Calculated properties

Q: What does DFT (LDA) give for a neutral Cd vacancy (site 1 of 3) in MgCdSe2 in P3m1 (48-atom cell)?
A: The calculated widest gap near the Fermi level is 1.023 eV and the calculated gap between filled and empty levels is 0.000 eV.

Task: estimate the mBEEF result for TaTi7N4 in Immm (close dopant pair).
Answer: density of states within about 0.4 eV of the Fermi level 0.471 states/eV per atom

Q: What does r2SCAN+SOC give for a substitutional chromium impurity at the vanadium site (Cr_{V}) (8-fold site) in V7Sn in I4/mmm (1 out of 28)?
A: The density of states within about 0.4 eV of the Fermi level is 1.083 states/eV per atom.

Task: estimate the HSE03 result for IrCo2Ni in P-6m2.
Answer: calculated band gap 0.00 eV

Q: What does GAM give for ZnSnPAs in I2_12_12_1?
A: The energy of formation is -0.07 eV per atom.

Q: What does DFT (LDA) give for a (11-20)-oriented MgB surface in R-3m (6.2 Å thick film) (remark: doubtful)?
A: The density of states within about 0.2 eV of the Fermi level is 0.354 states/eV per atom.

Task: estimate the DFT (r2SCAN) result for CuIn3P2S2 in P-4m2.
Answer: lattice constant a 4.081 Å, lattice constant c 11.26 Å, density 4.731 g/cm³, mean distance to the nearest neighbour 2.457 Å and mean distance from In to its 4 nearest neighbours 2.528 Å

Q: What does DFT-PBEsol give for the (100) surface of CaSc2Pd2 in P4/mbm (7.8 Å film)?
A: The density of states within about 0.2 eV of the Fermi level is 0.966 states/eV per atom.

Task: estimate the DFT-PBEsol result for CuZnBi in F-43m.
Answer: bulk modulus 78 GPa

Q: What does DFT (r2SCAN) give for a (11-20)-oriented CaNiSi2 surface in P6_3/mmc (3.8 Å thick film)?
A: The work function is 3.90 eV.

Task: estimate the DFT-PBEsol result for a neutral indium vacancy (VIn) (site 2 of 4) in In5Al3N8 in Pm (32-atom simulation cell).
Answer: net spin moment of the cell 3 μB and largest spin moment on one atom 0.490 μB

Q: What does hybrid DFT (HSE06) give for a (0 0 1)-oriented Pd4Au surface in Immm (13.9 Å thick film) (remark: doubtful: it includes the strain energy of another functional's geometry)?
A: The surface energy is 1.60 J/m².

Task: estimate the TM result for WMo2AlN4 in P3m1.
Answer: calculated band gap 0.00 eV

Task: estimate the DFT (r2SCAN) result for tetragonal ZnV2O4 (remark: not the ground state).
Answer: lattice constant a 5.922 Å and lattice constant c 8.378 Å
As measured, it has a = 5.953, c = 8.374 Å (1.8 K, neutron powder diffraction).

Task: estimate the hybrid DFT (HSE06) result for SrNiF6 in R-3m.
Answer: volume 12.4 Å³ per atom
When it is measured, the volume is 12.02 Å³/atom (diffraction).

Q: What does DFT-PBEsol give for a neutral rhenium vacancy (VRe) in ReSSe in I-4m2 (24-atom cell, μi = μi(pure element))?
A: The defect formation energy is 3.05 eV.

Q: What does DFT (r2SCAN) give for a neutral cobalt vacancy (VCo) (site 1 of 3) in Co5PdNi6 in Cmmm (36-atom cell, μi = μi(pure element))?
A: The defect formation energy is 1.91 eV.

Task: estimate the hybrid DFT (HSE06) result for a (11-20)-oriented Ga3AlP3Sb surface in R3m (7.9 Å thick film).
Answer: electron affinity 3.90 eV

Q: What does SevenNet-0 (machine-learned potential) give for YSc2Pd3 in P4/mmm?
A: The lowest optical phonon at the zone centre (negative if imaginary) is 50.67 cm⁻¹.

Task: estimate the hybrid DFT (HSE06) result for the (11-20) surface of VPdS2 in P-6m2 (7.7 Å film).
Answer: density of states within about 0.2 eV of the Fermi level 0.443 states/eV per atom

Task: estimate the DFT-PBEsol result for a (11-20)-oriented Ag2Cu7 surface in P-31m (9.1 Å thick film).
Answer: surface energy 1.52 J/m²

Q: What does SCAN+rVV10 give for a neutral P vacancy in SrLa2P in Cm (36-atom cell, from the pure elements) (remark: doubtful: it includes the strain energy of another functional's geometry)?
A: The defect formation energy is 4.32 eV.

Task: estimate the DFT (r2SCAN) result for a substitutional antimony impurity at the germanium site (SbGe) (site 3 of 3) in ScMn6Ge6 in P6/mmm (1 out of 18).
Answer: density of states within about 0.4 eV of the Fermi level 0.386 states/eV per atom, spin polarisation near the Fermi level -8.46 %, net spin moment of the cell 38.05 μB and largest spin moment on one atom 2.475 μB

Task: estimate the HISS result for a (0 1 0)-oriented CrPt5 surface in Cmmm (11.7 Å thick film) (remark: doubtful: it includes the strain energy of another functional's geometry).
Answer: surface energy 1.92 J/m²